compound & symmetry & case & method & remark & result & expt. \\
\hline
lanthanum copper tin oxide La$_2$CuSnO$_6$ & P2$_1$/c, monoclinic & - & r²SCAN+rVV10 & - & computed electronic band gap 0.87 eV & - \\
magnesium chromium sulfide MgCr$_3$S$_4$ & C2/c, monoclinic & - & r2SCAN & - & largest local moment 3.36 μB; saturation magnetisation μ_0M_s 0.00 T; min(E$_{non}$-FM) − E$_{FM}$ -66.2 meV per magnetic atom & - \\
double perovskite LiPr$_2$IrO$_6$ & - & - & r2SCAN & 4f moments left out; the magnetic order is undecided & largest local moment 0.83 μB; saturation magnetisation μ_0M_s 0.19 T; min(E$_{non}$-FM) − E$_{FM}$ -4 meV per magnetic atom & - \\
Nb2W13Pd3In2 & P4/mmm & no spin & r2SCAN & - & volume per atom 16.4 Å³ per atom & - \\
Be$_{10}$Al$_2$C$_5$N$_2$ & R3m, rhombohedral & - & r2SCAN & - & calculated density 2.70 g/cm3; decomposition energy (negative if stable) 27 meV atom⁻¹; E$_{coh}$ 5.43 eV per atom; total DOS at the Fermi energy 0.02 per eV per atom & - \\
TlAlO2 & R32 & - & r2SCAN & - & calculated density 7.36 g/cm3; decomposition energy (negative if stable) -13 meV atom⁻¹; E$_{coh}$ 5.17 eV per atom & - \\
uranium rhenium boride UReB$_4$ & Cmmm, orthorhombic & spin-paired calculation & r2SCAN & - & shear modulus G 224 GPa; elastic modulus 532 GPa & - \\
Zr5Bi3 & C2/c & - & PBE & - & shear modulus G 23 GPa; elastic modulus 64 GPa & - \\
ramsdellite TiO$_2$ & Pnma, orthorhombic & - & r²SCANh & - & ΔH$_f$ -3.31 eV per atom & TiO2 (phase not stated): formation enthalpy = -938.7 kJ/mol (298 K) \\
SbF$_3$ & R3m, rhombohedral & - & r²SCAN+D4 & - & volume per atom 16.4 Å³ per atom & SbF3 (Ama2): volume = 16.76 Å³/atom (diffraction) \\
CoPdO$_2$ delafossite & - & - & r2SCAN & - & ΔH$_f$ -1.07 eV per atom & - \\
thallium silver iodide Tl$_2$AgI$_3$ & R$\bar{3}$, rhombohedral & - & PBE & - & calculated density 6.63 g/cm3; decomposition energy (negative if stable) 26 meV atom⁻¹; E$_{coh}$ 2.27 eV per atom & - \\
HfAuIn & F-43m & - & r2SCAN & - & volume per atom 22.1 Å³ per atom & - \\
SrSiO$_3$ & Cm, monoclinic & - & r2SCAN & - & computed electronic band gap 5.26 eV & - \\
gallium hafnium selenide Ga$_2$HfSe$_4$ & R3m, rhombohedral & - & HSE06 & - & computed direct band gap 1.89 eV & - \\
cesium lead hafnium oxide Cs$_2$PbHf$_2$O$_6$ & I4/mmm, tetragonal & - & PBEsol & - & ΔH$_f$ -2.49 eV per atom & - \\
magnesium hafnium sulfide MgHfS$_2$ & P6$_3$/mmc, hexagonal & - & r2SCAN & - & ΔH$_f$ -1.53 eV per atom & - \\
Heusler Fe$_2$VSi & - & - & r2SCAN & - & volume per atom 11.1 Å³ per atom & volume = 11.15 Å³/atom (diffraction) \\
potassium cobalt oxide KCoO$_3$ & Pm$\bar{3}$m, cubic & - & r2SCAN & - & total DOS at the Fermi energy 0.51 per eV per atom & - \\
CoPt2Zn & I4/mmm & - & PBE & - & calculated density 15.17 g/cm3; decomposition energy (negative if stable) 56 meV atom⁻¹; E$_{coh}$ 4.57 eV per atom; total DOS at the Fermi energy 0.95 per eV per atom & - \\
manganese iron germanide Mn$_8$FeGe & P4/nmm, tetragonal & - & r2SCAN & - & magnetic moment per atom 0.91 μB/atom & - \\
rubidium iron chloride Rb$_4$Fe$_3$Cl$_{12}$ & R$\bar{3}$m, rhombohedral & - & r²SCAN+U+rVV10 & - & ΔH$_f$ -1.64 eV per atom & - \\
Ba$_2$SbBSe$_5$ & C2, monoclinic & gap: HSE06, wavelength: 589, thickness: 500 & r²SCAN+rVV10 with independent particles and HSE06's gap, at 589 nm & - & sub-direct-gap refractive index n(589 nm) 2.63; Δn at 589 nm (for hν < direct E$_g$) 0.358 & - \\
cesium lithium silver hydride Cs$_2$LiAgH$_4$ & F$\bar{4}$3m, cubic & - & HSE06 & - & magnetic moment per atom 0.00 μB/atom & - \\
zirconium vanadium iodide ZrVI$_6$ & R3, rhombohedral & - & r²SCAN+rVV10 & - & largest local moment 2.60 μB; saturation magnetisation μ_0M_s 0.12 T; min(E$_{non}$-FM) − E$_{FM}$ 0.0 meV per magnetic atom & - \\
NiMnCl4 & Fdd2 & - & r²SCAN+U & - & computed direct band gap 2.34 eV & - \\
TmCuAs2 & P4/nmm & - & r2SCAN & - & ΔH$_f$ -0.91 eV per atom & - \\
rock-salt ZrN & Fm-3m & - & r²SCAN+rVV10 & - & volume per atom 12.0 Å³ per atom & volume = 11.99 Å³/atom (diffraction) \\
NbRh intermetallic & P4/mmm, tetragonal & - & r2SCAN & - & calculated density 10.40 g/cm3; decomposition energy (negative if stable) -3 meV atom⁻¹; E$_{coh}$ 6.39 eV per atom; total DOS at the Fermi energy 0.79 per eV per atom & - \\
RbI2Br & P213 & - & r²SCAN+rVV10 & - & volume per atom 41.3 Å³ per atom & - \\
Ba3Cd2O3S2 & R3m & - & evGW0 & - & computed electronic band gap 3.47 eV & - \\
yttrium osmium boride YOsB & Pnma, orthorhombic & spin-paired calculation & r2SCAN & - & volume per atom 17.8 Å³ per atom & - \\